{"formula": "MoReSe₄", "case": "nanosheet, in-plane uniaxial ε = +1.6%, ⊥ shortest lattice translation", "xc": "PBE", "work function φ [eV]": 4.39}
{"formula": "orthorhombic MoGe₂", "case": "[100] axis strained by +3.6%, remaining dimensions unchanged", "xc": "r²SCAN", "computed band gap [eV]": 0.00, "experiment": "unstrained MoGe2 (phase not stated): band gap = 0 eV (metallic, no gap)"}
{"formula": "KCl", "xc": "HSE06@PBE", "computed band gap [eV]": 6.48, "experiment": "band gap = 8.7 eV"}
{"formula": "monoclinic In₃GaTeSe₃", "sg": "Cm", "case": "uniaxial strain ∥ [001]: -1%", "xc": "optB86b-vdW", "computed band gap [eV]": 0.29}
{"formula": "trigonal Al₂AsP", "sg": "P3m1", "case": "biaxially strained by +3% in the (101̄0) plane, cell otherwise fixed", "xc": "GW (G0W0 from PBE)", "computed minimum direct band gap [eV]": 2.244}
{"formula": "hexagonal TlBi₂", "sg": "P6/mmm", "xc": "r²SCAN", "density of states within about 0.2 eV of the Fermi energy [states/eV per atom]": 0.462}
{"formula": "rhombohedral Mg₃InAlO₆", "sg": "R3m", "case": "under 10 GPa pressure", "xc": "PBEsol", "V/N [Å3/atom]": 11.1}
{"formula": "CaMnN2", "sg": "P63/mmc", "case": "spins ferromagnetic", "xc": "rSCAN", "net spin moment [μB/atom]": 0.75}
{"formula": "Co2RuO4", "sg": "Imma", "case": "-2% uniaxial strain along [010]", "xc": "PBE", "density of states within about 0.4 eV of the Fermi energy [states/eV per atom]": 0.558, "spin polarization near the Fermi level [%]": -13.96, "maximum atom-resolved spin moment [μ_B]": 2.148, "energy difference ΔE with respect to the unstrained lattice [meV/atom]": 2.626, "uniaxial normal stress (compression negative) [GPa]": -4.089}
{"formula": "Ta3Ti3C4", "sg": "P3m1", "xc": "r²SCAN", "remark": "doubtful: it includes the strain energy of another functional's geometry", "formation energy from the elements [eV per atom]": -0.67}
{"formula": "monoclinic In₃TeSeS", "sg": "Cm", "xc": "r2SCAN+D3(BJ)", "V/N [Å3/atom]": 31.2}
{"formula": "cubic TiGeSi₄N₈", "sg": "F4̄3m", "xc": "PET-MAD-S 1.6+D3(BJ) (machine-learned potential)", "softest optical mode frequency at q = 0 (negative if unstable) [cm^-1]": 267.4}
{"formula": "Zn3GeO4", "sg": "R3m", "xc": "rVV10", "ρ [g/cm^3]": 5.356, "average nearest-neighbour interatomic distance [Å]": 2.013, "a-axis length [Å]": 3.399, "cell parameter along the c axis [Å]": 30.94, "Zn-site bond length averaged over the 4 nearest neighbours [Å]": 2.081}
{"formula": "monoclinic Hf₅N₅O₂", "sg": "C2/m", "xc": "r²SCAN", "remark": "doubtful: it includes the strain energy of another functional's geometry", "formation energy from the elements [eV per atom]": -2.43}
{"formula": "hexagonal CoTe", "sg": "P6₃/mmc", "case": "under biaxial strain of +1.5% in the (0001) plane", "xc": "PBE", "remark": "without LO-TO splitting", "highest Γ-point phonon frequency [cm^-1]": 223}
{"formula": "trigonal Si₆CGe₅", "sg": "P3m1", "case": "under biaxial strain of +1.6% in the (0001) plane", "xc": "PET-OMat-S (machine-learned potential)", "V/N [Å3/atom]": 20.4}
{"formula": "wurtzite HgS", "sg": "P63mc", "xc": "PBEsol", "V/N [Å3/atom]": 25.6, "experiment": "HgS (F-43m): volume = 25.05 Å³/atom (diffraction)"}
{"formula": "monoclinic PtNi₃Si₄", "sg": "Pm", "xc": "PBEsol", "V/N [Å3/atom]": 12.6}
{"formula": "hexagonal LaIr₃GeSi", "sg": "P6/mmm", "case": "under biaxial strain of -4.5% in the (0001) plane", "xc": "PBE", "density of states within about 0.4 eV of the Fermi energy [states/eV per atom]": 0.351}
{"formula": "hexagonal Li₇Mg", "sg": "P6̄m2", "case": "under biaxial strain of +1.6% in the (0001) plane", "xc": "PBEsol", "computed band gap [eV]": 0.00}
{"formula": "trigonal Li₂F", "sg": "P3̄m1", "case": "using the Ag₂F cell parameters", "xc": "PBE", "average nearest-neighbour interatomic distance [Å]": 2.155, "Li-site bond length averaged over the 3 nearest neighbours [Å]": 2.155}
{"formula": "orthorhombic Mg₂TlAlI₈", "sg": "Cmmm", "xc": "PBE+D4", "directional harmonic mean hole mass ⟨1/m_h*⟩⁻¹ [m_0]": 0.463}
{"formula": "rhombohedral SnGeSTe", "sg": "R3m", "xc": "r2SCAN+rVV10", "conduction-band effective mass [m_0]": 0.23}
{"formula": "orthorhombic KBiSn₂O₆", "sg": "Amm2", "xc": "PBEsol", "ρ [g/cm^3]": 7.056, "average nearest-neighbour interatomic distance [Å]": 2.132, "a-axis length [Å]": 8.160, "length of lattice vector b [Å]": 5.739, "cell parameter along the c axis [Å]": 5.845, "Sn-site bond length averaged over the 6 nearest neighbours [Å]": 2.063}
{"formula": "tetragonal Mn₂NiGaN", "sg": "P4/mmm", "case": "sheared by +3.6% between the [001] and [100] axes", "xc": "vdW-DF-cx", "net spin moment [μB/atom]": 0.63}
{"formula": "monoclinic SnGe₃Si₂N₈", "sg": "Pm", "xc": "TPSS", "remark": "doubtful: it includes the strain energy of another functional's geometry", "formation energy from the elements [eV per atom]": -0.27}
{"formula": "monoclinic SnSi₄", "sg": "Cm", "case": "under biaxial strain of +1.2% in the (001) plane", "xc": "MACE-MPA-0 (machine-learned potential)", "energy difference ΔE with respect to the unstrained lattice [meV/atom]": 2.913, "average in-plane normal stress (+ tensile, − compressive) [GPa]": 1.673}
{"formula": "WMoS₂Te₂", "case": "nanosheet, isotropic in-plane strain of +3%", "xc": "LDA", "E_vac − E_CBM [eV]": 4.52}
{"formula": "C15 CsBi₂", "xc": "PBE", "formation energy from the elements [eV per atom]": -0.29}
{"formula": "tetragonal RuCoNi₂Si₈", "sg": "P4mm", "case": "under biaxial strain of -0.5% in the (001) plane", "xc": "PBE", "V/N [Å3/atom]": 13.6}
{"formula": "B2 PtZr", "xc": "PET-OMat-S (machine-learned potential)", "formation energy from the elements [eV per atom]": -0.94, "experiment": "PtZr (Cmcm): formation enthalpy = -190 kJ/mol"}
{"formula": "orthorhombic CoNi₂Si₆", "sg": "Immm", "case": "under 5 GPa pressure", "xc": "MACE-MPA-0 (machine-learned potential)", "V/N [Å3/atom]": 12.9}